Computed values

PBEsol predicts that MoNiAg2Al6 (space group Amm2) (-3% uniaxial strain along [100], other dimensions held) has a D(E) averaged from about 0.2 eV below to about 0.2 eV above EF of 0.337 states/eV per atom, a strain energy of 8.749 meV per atom and a uniaxial stress (tension positive) of -6.577 GPa. r²SCAN predicts that Mn₃Si (space group Pm3̄m) (in the Mn₃Ge lattice) has a bulk modulus B of 99 GPa. PET-OMat-S (machine-learned potential) gives La₉Ir₂Sn₃ (space group P3̄m1) a V/N of 33.8 Å^3/atom. LDA gives SrZn₂Sn₂ (space group P2₁/m) a V/N of 22.6 Å^3/atom. PBEsol predicts that LaAsO4 (space group I41/a) has a ρ of 5.857 g/cm^3, an average nearest-neighbor distance of 1.836 Å, a lattice constant a of 5.173 Å, a c of 11.78 Å and a mean bond length between the La site and its 8 nearest neighbours of 2.501 Å. Experimentally, it has a = 5.169 Å (X-ray diffraction). PBEsol+D3(BJ) predicts that CSe₂ (space group P4₂/mnm) (P = 0.5 GPa) has an elastic stiffness c11 of 12.60 GPa, an elastic stiffness c12 of 12.69 GPa, an elastic stiffness c13 of 10.94 GPa, an elastic stiffness c33 of 18.14 GPa and an elastic stiffness c44 of 6.12 GPa. PBEsol gives TaTi2SiC4 (space group P3m1) (-3% biaxial strain in the (10-10) plane) a V/N of 12.1 Å^3/atom. BEEF-vdW predicts that Ca₅In (space group C2/m) (remark: doubtful) has a D(E) averaged from about 0.2 eV below to about 0.2 eV above EF of 0.974 states/eV per atom.